| Formula | Symmetry | Method | Bulk modulus B0 [GPa] | measured |
|---|---|---|---|---|
| B2 CoFe | Pm-3m | DFT (PBEsol) | 218 | bulk modulus = 188 GPa (300 K) |